- perovskite CaSnO3(100) surface, 11.4 Å slab: r2SCAN+rVV10 ionization potential (IP) 6.6 eV [measured: CaSnO3 (Pnma): ionisation energy 8.305 eV (film, 12 nm, in situ UPS)]
- Mn3Fe3Ni4(110) surface (P4/mmm, #123), 3.5 Å slab: PET-OMat-S (machine-learned potential) surface energy σ 2.2 J m⁻²